Compound & Space group & Case & Functional & Remark & Result & experimental value \\
\hline
CsPbI3 (cesium lead triiodide) & Cmcm & under biaxial strain of +0.8% in the (001) plane & GGA-PBEsol & - & E_onset (α = 10 μm⁻¹) 2.564 eV; optical reflectance for 589 nm light 22.39 %; refractive index at 589 nm 2.796; extinction coefficient k at 589 nm 0.002; refractive index at 193 nm 1.824; extinction coefficient k at 193 nm 1.218 & unstrained CsPbI3 (phase not stated): refractive index 2.46 (at 435 nm) \\
Si4CSn3 & Pmm2 & under biaxial strain of +2% in the (001) plane & r²SCAN & - & electronic density of states near the Fermi level (within about 0.2 eV) 0.122 states/eV per atom; strain energy 6.383 meV/atom; average in-plane stress (σ_xx + σ_yy)/2 (tensile > 0) 2.285 GPa & - \\
V3Te4 & C2/m & +3% shear strain between [100] and [010] & PBEsol+DMFT & - & largest paramagnetic-state d-shell local moment at long times 2.342 μB; largest equal-time local magnetic moment of any d shell 2.765 μB & - \\
Mn3FeAl4 & P4/mmm & - & GGA-PBEsol & - & E_form -0.27 eV/atom & - \\
CaCoPdGe2 & I-4m2 & - & GGA-PBEsol & - & C13 83.09 GPa; C33 166.6 GPa; C44 53.06 GPa; highest spin moment of any atom 0.649 μB; isotropic Poisson ratio (VRH) 0.302; longitudinal sound velocity v_l (polycrystalline) 4.809 km/s & - \\
Ir2CoPdSi2 & P3m1 & - & r²SCAN & - & calculated density 12.74 g cm⁻³; average nearest-neighbor distance ⟨d_NN⟩ 2.439 Å; a 4.038 Å; c 11.18 Å; mean first-shell distance at the Pd site 2.759 Å & - \\
LaSiTe3 & P-31m & - & MACE-MPA-0+D3(BJ) (machine-learned potential) & - & Hill-averaged shear modulus G_H 9.54 GPa; VRH Young's modulus 24.49 GPa; C11 50.18 GPa; C12 14.89 GPa; C13 9.11 GPa; C33 20.68 GPa & - \\
Y2MnS4 & Fd-3m & - & mBEEF & - & hole conductivity effective mass (directional harmonic mean) 0.587 mₑ; highest spin moment of any atom 4.482 μB & - \\
Mg2Al2Se5 & P-3m1 & - & r2SCAN+D3(BJ) & - & atomic volume 22.9 Å³/atom & - \\
ordered TaTe1.75S0.25 & Pm & biaxially strained by +4.5% in the (001) plane, cell otherwise fixed & rev-vdW-DF2 & - & electronic density of states near the Fermi level (within about 0.4 eV) 0.594 states/eV per atom; strain energy 44.25 meV/atom; average in-plane stress (σ_xx + σ_yy)/2 (tensile > 0) 5.587 GPa & - \\
C15 LaNi2 & - & - & r2SCAN+rVV10 & - & atomic volume 16.0 Å³/atom & volume 16.29 Å³/atom (diffraction) \\
Nb3CrAl2Si2 & P3m1 & - & GGA-PBEsol & - & atomic volume 16.5 Å³/atom & - \\
SnSi2 & P6/mmm & - & PET-OMat-S (machine-learned potential) & doubtful: it relaxed to a cell whose proportions differ from the given one's by over 8% & atomic volume 20.9 Å³/atom & - \\
LiRuS3 & R-3 & - & SevenNet-l3i5 (machine-learned potential) & - & atomic volume 17.0 Å³/atom & - \\
TaNbN2 & Imm2 & -3% biaxial strain in the (001) plane, other dimensions held & HSE06@PBE & - & computed electronic band gap 0.77 eV & - \\
LaSF (lanthanum fluoride sulfide) & P4/nmm & under biaxial strain of +0.5% in the (001) plane & mBJ & - & average electron effective mass 0.88 mₑ & - \\
NaC9H7O7 & P-1 & under uniaxial strain of -1% in the [001] direction & r2SCAN+D3(BJ) & doubtful & average electron effective mass 7.89 mₑ & - \\
Ni2AgCu2In & P-6m2 & - & r²SCAN & - & a 4.289 Å; c 5.178 Å; calculated density 9.405 g cm⁻³; average nearest-neighbor distance ⟨d_NN⟩ 2.509 Å & - \\
Fe2Ir4GaAl & P4/mmm & - & DFT-LDA & - & electronic density of states near the Fermi level (within about 0.2 eV) 0.732 states/eV per atom; DOS spin polarization near E_F -60.93 %; Hill-averaged shear modulus G_H 98.74 GPa; VRH Young's modulus 264.2 GPa; C11 433.9 GPa; C12 145.9 GPa & - \\
Mg7In & P-6m2 & - & MACE-MPA-0 (machine-learned potential) & - & lowest optical phonon frequency at Γ (imaginary shown as negative) 80.83 1/cm & - \\
Sr3PbTi2O9 & P-3m1 & in the Sr3PbSn2O9 lattice & r²SCAN & - & E_onset (α = 10 μm⁻¹) 3.029 eV; optical reflectance for 589 nm light 18.65 %; refractive index at 589 nm 2.520; extinction coefficient k at 589 nm 0.000; refractive index at 193 nm 2.131; extinction coefficient k at 193 nm 0.980 & - \\
Mg2TiNbIr2Zn2 & P-4m2 & - & SOGGA & - & atomic volume 15.1 Å³/atom & - \\
Ge3AsO4F3 & R3 & - & r²SCAN & - & a 11.77 Å; c 4.649 Å; calculated density 3.695 g cm⁻³; average nearest-neighbor distance ⟨d_NN⟩ 1.801 Å; d_min(As–first shell) 1.693 Å; longest As–neighbour distance in the first coordination sphere 1.698 Å & - \\
Y8CoAg2 & C2/m & under uniaxial strain of +1.5% in the [001] direction & optPBE-vdW & - & electronic density of states near the Fermi level (within about 0.4 eV) 1.021 states/eV per atom & - \\